Simulation summary

At the GGA-PBEsol level, Au2Al3Pb (P-3m1) shows a density of 9.17 g/cm³, an energy above competing phases of 45 meV/atom and a states at Fermi level of 0.34 per eV per atom.

At the HSE level, CLa₂N₂O₂ (#64) shows a theoretical band gap of 4.8 eV.

According to HSE, Cs2GaAlSe4 (C2) has a theoretical least direct gap of 3.57 eV and a theoretical band gap with spin-orbit coupling of 3.55 eV.

At the r2SCAN, against HSE06's band edges level, Naᵢ in BBeGaN₄Si (#82) shows a defect's donor level, below the conduction-band bottom of 0.63 eV and a defect's deepest level, from the nearer band edge of 0.63 eV.

According to HSE, NiTi2O5 (Cmcm) has a volume of 11 Å³/atom.

According to r2SCAN+rVV10, NbInB (Cmcm) has a density of 7.67 g/cm³, a cohesive energy of 5.63 eV/atom and a states at Fermi level of 0.41 per eV per atom.

According to r2SCAN+U+rVV10, Cu₂Ti₃O₈ (copper titanium oxide) (#12) has an energy of formation of -2.5 eV/atom.

According to r2SCAN+U, the (13-1) surface of NiAl4GeO9 (Cc) (remark: may be polar) has a surface energy of 1.8 J/m2.

At the r2SCANh level, Sr₂YTaO₆ (strontium yttrium tantalum oxide) (#225) shows a theoretical least direct gap of 4.91 eV and a density of 6.22 g/cm³. Experiment gives Sr2YTaO6 (P21/c) a band gap of 4.7 eV (powder, diffuse reflectance).

At the r²SCAN level, C₁₀InN₂₀Zn₉(111) surface (#1) shows a surface energy of 0.4 J/m2.

At the r2SCAN+U level, VO (vanadium oxide) (#59) shows a bulk modulus of 180 GPa.

At the r²SCAN level, a (211)-oriented surface of MnCu₃ intermetallic (#221) shows a surface energy of 1.6 J/m2.

According to r²SCAN, GeLa₂MgO₆ (#225) has a bulk modulus of 185 GPa.

At the r2SCAN+rVV10 level, Rb8BaLa6HfO16 (C2/m) shows a theoretical band gap of 3.4 eV.

At the r²SCAN level, O₁₀Si₃SrY₂ (#2) shows a volume of 13 Å³/atom. Experiment gives it a volume of 12.83 Å³/atom (diffraction).

At the r2SCAN+rVV10 level, sulvanite-type Cu₃Se₄Ta (#215) shows a volume of 22 Å³/atom.